## Na2Ga2SeTe3 (Fmm2), +2.4% biaxial strain in the (010) plane
GGA-PBEsol results
volume per atom: 27.4 Å³/atom

## monoclinic Ge$_{3}$PbC$_{4}$ (Pm)
MACE-MPA-0 (machine-learned potential) results
volume per atom: 15.6 Å³/atom

## tetragonal PbAg$_{2}$SiO$_{4}$ (I-4)
GGA-PBEsol results
volume per atom: 14.1 Å³/atom

## hexagonal cesium dibromoiodide (P6$_{3}$/mmc)
r²SCAN results
volume per atom: 61.8 Å³/atom

## orthorhombic Sn$_{3}$Si (Imm2)
r²SCAN results
volume per atom: 30.9 Å³/atom

## triclinic In$_{2}$Ca$_{2}$SrAs$_{4}$ (P1), Cm-ordered
GGA-PBEsol results
volume per atom: 27.5 Å³/atom

## Ta2N (P-31m), -2.4% uniaxial strain along [1-100]
PET-MAD-S 1.6 (machine-learned potential) results
volume per atom: 13.2 Å³/atom

## wurtzite zinc polonide, biaxially strained by +3% in the (0001) plane
BLYP results
volume per atom: 36.9 Å³/atom
measured: unstrained ZnPo (F-43m): volume = 31.39 Å³/atom (diffraction)

## monoclinic Cd$_{3}$AsCl$_{2}$Br (Pm)
MACE-MPA-0 (machine-learned potential) results
volume per atom: 35.3 Å³/atom

## cubic tribarium tungstate (Fm-3m), under an applied pressure of 10 GPa
MACE-MPA-0 (machine-learned potential) results
volume per atom: 16.6 Å³/atom

## orthorhombic Pt$_{2}$W$_{2}$NbTa$_{3}$ (Pmm2)
r²SCAN results
volume per atom: 16.8 Å³/atom

## BeCu2SiS4 (I-4)
LDA results
volume per atom: 15.8 Å³/atom

## Pt4CuZn3 (I4/mmm), -3% biaxial strain in the (110) plane
GGA-PBEsol results
volume per atom: 13.4 Å³/atom

## monoclinic Au$_{2}$InSb (P2$_{1}$/m), ordered, space group P21/m, 60% unlike pairs
r²SCAN results
volume per atom: 22.0 Å³/atom

## tetragonal Al$_{3}$Fe$_{4}$Mn (P4/mmm), uniaxial strain ∥ [001]: +2%
HSE results
remark: doubtful: the cell isn't fully relaxed
volume per atom: 14.0 Å³/atom

## fcc aluminum
WC results
volume per atom: 16.4 Å³/atom
measured: volume = 16.60 Å³/atom (diffraction)

## cubic GaNiIrAl (F-43m)
r2SCAN-L results
volume per atom: 13.1 Å³/atom

## tetragonal Sn$_{4}$Pt$_{3}$RhLa$_{2}$ (P-4m2), under an applied pressure of 6 GPa
r²SCAN results
volume per atom: 21.5 Å³/atom

## monoclinic C$_{2}$H$_{12}$Ga$_{2}$N$_{2}$ (P2$_{1}$/c), under an applied pressure of 2 GPa
HSE06+D3 results
volume per atom: 8.4 Å³/atom

## rhombohedral Al$_{3}$In$_{2}$AsP$_{4}$ (R3m)
HISS results
volume per atom: 22.6 Å³/atom

## orthorhombic Ir$_{5}$CrSc$_{6}$ (Immm), under an applied pressure of 1.5 GPa
GGA-PBEsol results
volume per atom: 16.3 Å³/atom

## triclinic Pt$_{2}$SnZrSe$_{8}$ (P1), biaxially strained by +2% in the (001) plane
r2SCAN+rVV10 results
volume per atom: 24.7 Å³/atom

## rhombohedral cadmium sulphide (R3m), under an applied pressure of 3 GPa
HSE results
volume per atom: 24.4 Å³/atom
measured: CdS (F-43m) at ambient pressure: volume = 24.81 Å³/atom (diffraction)

## SiP (P63mc)
r2SCAN+D3(BJ) results
volume per atom: 17.7 Å³/atom
measured: SiP (Cmc21): volume = 20.64 Å³/atom (293 K, diffraction)

## monoclinic antimony phosphide (C2/m), under an applied pressure of 2 GPa
PET-OMat-S (machine-learned potential) results
volume per atom: 26.3 Å³/atom

## cubic silicon tetrachloride (I-43m)
rVV10 results
volume per atom: 31.4 Å³/atom

## Ir2Pt (P-3m1)
GGA-PBEsol results
volume per atom: 14.4 Å³/atom

## triclinic Zn$_{5}$S$_{2}$Se$_{2}$Te (P-1)
PET-OMAD-S (machine-learned potential) results
volume per atom: 18.5 Å³/atom

## tetragonal WNb$_{3}$Ta$_{4}$ (P4/mmm), uniaxial strain ∥ [100]: +1.6%
r²SCAN results
volume per atom: 17.8 Å³/atom

## tetragonal Al$_{2}$Ga$_{2}$NAs$_{3}$ (P-4m2)
r2SCAN50 results
volume per atom: 18.8 Å³/atom

## orthorhombic MgHgBeS$_{3}$ (Imm2)
MACE-MPA-0 (machine-learned potential) results
volume per atom: 21.1 Å³/atom

## orthorhombic Ga$_{2}$Tl$_{2}$SeTe$_{3}$ (Fmm2)
PET-MAD-S 1.6 (machine-learned potential) results
volume per atom: 30.6 Å³/atom